Calculated properties

Within GGA-PBEsol, Pb₃Cd₂SeTe₄ (space group R3̄m) is found to have a lattice constant a of 4.396 Å, a lattice constant c of 53.32 Å, a density of 8.018 g/cm³, a mean distance to the nearest neighbour of 3.045 Å and a shortest distance between two atoms of 3.014 Å. Within r²SCAN, MgIr₂Si (space group Fm3̄m) is found to have a lattice constant a of 5.981 Å, a density of 13.56 g/cm³, a mean distance to the nearest neighbour of 2.590 Å and a shortest distance between two atoms of 2.590 Å. Within GGA-PBEsol, AgCuAl (space group Imm2) is found to have a lattice constant a of 3.077 Å, a lattice constant b of 3.171 Å and a lattice constant c of 8.688 Å. Substitutional Mn in bcc Fe (Mn doping level: 12.5%) was studied in GGA-PBEsol, where its lattice constant a equals 2.783 Å, its mean distance from the doped site to its 8 nearest neighbours equals 2.410 Å and its change in volume per atom equals -0.467 %. Within GGA-PBE, ordered Sn₀.₇₅Ge₀.₂₅O₂ (space group Pmm2) is found to have a lattice constant a of 6.717 Å, a lattice constant b of 6.733 Å and a lattice constant c of 6.325 Å. Ga substituting for Al in Al (space group Fm-3m) (1 in 27) was studied in GGA-PBE, where its lattice constant a equals 4.047 Å, its mean distance from the doped site to its 12 nearest neighbours equals 2.874 Å and its change in volume per atom equals 0.453 %. Within PBE+D3(BJ), InGa3Se2S2 (space group P3m1) is found to have a lattice constant a of 3.750 Å and a lattice constant c of 15.81 Å. InGaAs2 (space group P3m1) was studied in GGA-PBE, where its lattice constant a equals 4.211 Å, its lattice constant c equals 6.954 Å, its density equals 5.200 g/cm³, its mean distance to the nearest neighbour equals 2.543 Å and its shortest distance between two atoms equals 2.496 Å. Within GGA-PBE, an As dopant on an O site (next to 2 Ti) in Sr₂TiNbO₆ (space group P4/mmm) (As doping level: 16.7%) is found to have a lattice constant a of 5.713 Å, a lattice constant c of 4.648 Å, a mean distance from the doped site to its 2 nearest neighbours of 2.324 Å and a change in volume per atom of 18.10 %. A Ga dopant on a Si site in Ge₅Si (space group P3m1) (on 1 of 4 sublattice sites) was studied in GGA-PBE, where its lattice constant a equals 4.045 Å, its lattice constant c equals 9.926 Å, its mean distance from the doped site to its 4 nearest neighbours equals 2.481 Å and its change in volume per atom equals 0.766 %. A Cl dopant on a S site (next to 1 Cd and 3 Mg) in Cd₂MgS₃ (space group P3m1) (on 1 of 12 sublattice sites) was studied in GGA-PBEsol, where its lattice constant a equals 4.125 Å, its lattice constant c equals 10.05 Å, its mean distance from the doped site to its 4 nearest neighbours equals 2.712 Å and its change in volume per atom equals 2.742 %. Sb₂Se₃ (space group Pnma) was studied in PBE+D3(BJ), where its lattice constant a equals 11.70 Å, its lattice constant b equals 3.989 Å, its lattice constant c equals 11.34 Å, its density equals 6.032 g/cm³, its mean distance to the nearest neighbour equals 2.687 Å and its mean spacing of the layers equals 5.848 Å. Experiment gives Sb2Se3 (Pnma) a = 11.77, b = 3.962, c = 11.62 Å (diffraction, on the paper's own axes) and a density of 5.81 g/cm³ (orthorhombic). A P dopant on a Se site in GeSe₂ (space group P3̄m1) (P doping level: 5.56%) was studied in rev-vdW-DF2, where its lattice constant a equals 3.659 Å, its lattice constant c equals 5.709 Å, its mean distance from the doped site to its 3 nearest neighbours equals 2.456 Å and its change in volume per atom equals -3.813 %. A two-dimensional structure of ordered Sn₀.₅Si₀.₅SSe was studied in GGA-PBE, where its lattice constant a equals 3.614 Å, its mean distance to the nearest neighbour equals 2.452 Å, its height between the outermost atoms equals 2.958 Å, its mean distance from Si to its 6 nearest neighbours equals 2.451 Å and its mean distance from Sn to its 6 nearest neighbours equals 2.636 Å. MoVS2Se2 (space group P3m1) was studied in rev-vdW-DF2, where its lattice constant a equals 3.237 Å and its lattice constant c equals 12.42 Å. An In dopant on an Al site (next to 1 Ag and 4 Al) in La₂AuAgAl₆ (space group Cmm2) (on 1 of 18 sublattice sites) was studied in GGA-PBEsol, where its lattice constant a equals 6.148 Å, its lattice constant b equals 6.160 Å, its lattice constant c equals 10.96 Å, its mean distance from the doped site to its 5 nearest neighbours equals 2.759 Å and its change in volume per atom equals 1.136 %.